1. InAlO3 (space group Cm): revPBE+D3 calculated Eg (direct) 1.944 eV
2. CaCd2P2 (space group P-3m1), at 3 GPa: hybrid DFT (HSE06) calculated Eg (direct) 1.819 eV; vs lab value: CaCd2P2 (P-3m1) at ambient pressure: band gap = 1.58 eV (powder, photoluminescence)
3. orthorhombic BaPbZr2O6 (space group Amm2): DFT (PBE) calculated Eg (direct) 3.814 eV
4. rhombohedral InGaSSe (space group R3m): PBE+D3 calculated Eg (direct) 0.582 eV
5. monoclinic Mg7ZnO8 (space group P2/m): PBE0@PBE calculated Eg (direct) 6.198 eV
6. trigonal GeSi3O8 (space group P3): HSE06@PBE calculated Eg (direct) 6.353 eV
7. GeSnS2Se2, sheet: DFT (r2SCAN) calculated Eg (direct) 0.911 eV
8. tetradymite-type Bi2SeTe2 (space group R-3m): DFT (LDA) calculated Eg (direct) 0.208 eV; vs lab value: band gap = 0.26 eV (tetradymite, rhombohedral, powder, 300 K, diffuse reflectance FT-IR)
9. monoclinic Ge13Si3 (space group Cm), -1% strain applied along the [010] axis: HSE06@PBE calculated Eg (direct) 0.737 eV
10. tetragonal Hf2SnSiO8 (space group I-4m2): DFT (PBE) calculated Eg (direct) 3.605 eV
11. orthorhombic WMo3Te8 (space group Pmm2), biaxially strained by +0.8% in the (010) plane: GW (G0W0@PBE) calculated Eg (direct) 1.006 eV
12. BiSbTe3, sheet: DFT (r2SCAN) calculated Eg (direct) 1.145 eV
13. TlBiS2 (space group R-3m): WC (remark: doubtful: the gap is so narrow that the bands may be crossed or inverted) calculated Eg (direct) 0.072 eV; vs lab value: band gap = 0.4 eV
14. tetragonal Pb5S2Se2Te (space group I-4m2), at 0.5 GPa: DFT (PBE) calculated Eg (direct) 0.422 eV
15. trigonal AlGa3Sb4 (space group P3m1): r²SCAN0 calculated Eg (direct) 1.498 eV
16. trigonal BeCl2 (beryllium dichloride) (space group P-3m1), -1.6% strain applied along the [1-100] axis: HSE06@PBE calculated Eg (direct) 7.685 eV
17. rhombohedral SiGe (space group R-3m): GFN1-xTB (tight binding) (remark: doubtful: the gap is so narrow that the bands may be crossed or inverted) calculated Eg (direct) 0.112 eV
18. BiIn3O6 (space group R3): DFT (LDA) calculated Eg (direct) 2.224 eV
19. tetragonal ScZnAlC2 (space group P-4m2): revTPSS calculated Eg (direct) 0.502 eV
20. monoclinic Bi3SbPO4Cl (space group Cm), biaxially strained by -1.2% in the (001) plane: PBE+D3 calculated Eg (direct) 0.973 eV
21. tetragonal Sc4InN5 (space group I4/mmm), +3% [110] uniaxial strain, lateral dimensions fixed: DFT (PBE) calculated Eg (direct) 0.215 eV
22. orthorhombic KLiTa2O6 (space group Pmm2), -1.6% strain applied along the [010] axis: LAK calculated Eg (direct) 3.079 eV
23. orthorhombic Nb2O5 (diniobium pentoxide) (space group Pmmn): PBE0@PBE calculated Eg (direct) 5.469 eV; vs lab value: Nb2O5 (orthorhombic, Pbam): band gap = 3.5 eV
24. tetragonal CaCl2 (calcium dichloride) (space group P42/mnm), at 6 GPa: GW (G0W0@PBE) calculated Eg (direct) 8.691 eV; vs lab value: CaCl2 (Pnnm) at ambient pressure: band gap = 10.5 eV (single crystal, XPS and quantum yield)